DFT results

ordered Cd0.5Zn0.5S0.75Se0.25 [#160]
functional: DFT-r2SCAN
formation enthalpy: -0.8 eV/atom

Pu4As3P [Pm-3m], +0.5% biaxial strain in the (001) plane
functional: DFT-r2SCAN
remark: doubtful: the cells may be in different spin or electronic states, so their differences needn't come from the stated change
magnetic moment: 2.5 μB per atom

In4 Ir1 Pt3 Sr2 [#115], at 6 GPa
functional: DFT (LDA)
remark: doubtful
D(E) averaged from about 0.2 eV below to about 0.2 eV above EF: 0.494 states/eV per atom

Cr1 Mo6 Ta1 [#12], C2/m order
functional: MACE-MPA-0 (machine-learned potential)
transverse acoustic velocity vT in polycrystalline form: 3.104 km s⁻¹
Debye characteristic temperature from elastic data: 415.5 K

Se1 Zn1 [#136], +0.75% biaxial strain in the (100) plane
functional: DFT-PBEsol
electron effective mass: 0.10 m₀
observed: unstrained Se1 Zn1 (F-43m): electron mass = 0.13 m_e

Au2 Cs3 I1 [#123]
functional: MACE-MPA-0+D3(BJ) (machine-learned potential)
remark: without LO-TO splitting
maximum zone-center phonon frequency (no LO-TO splitting): 78 cm-1

I1 Li1 O2 [#138]
functional: PBEsol+D3
lowest zone-center optical phonon frequency (negative if imaginary): 72.53 cm-1

Al7 Cu4 Ni1 Rh2 [#12]
functional: DFT-r2SCAN
average first-shell bond length around the Cu site: 2.670 Å

Pt2 S7 Se3 Zr3 [#156]
functional: r2SCAN+D3(BJ)
formation enthalpy: -1.2 eV/atom

Cu3 K2 P2 Rb1 [#166], +2.25% uniaxial strain along [11-20]
functional: DFT-HSE06
unit-cell parameter c: 20.00 Å
density: 3.499 g/cm³
average nearest-neighbour interatomic distance: 2.700 Å
shortest Cu–neighbor distance in the first coordination shell: 2.251 Å
maximum first-shell bond length around copper: 2.253 Å
average transverse strain: -0.637 %

C1 Ge1 [#156], -3% biaxial strain in the (0001) plane, other dimensions held
functional: DFT (LDA)
D(E) averaged from about 0.2 eV below to about 0.2 eV above EF: 0.181 states/eV per atom

Pb6 S2 Se1 Te3 [#47]
functional: DFT-PBEsol
formation enthalpy: -0.4 eV/atom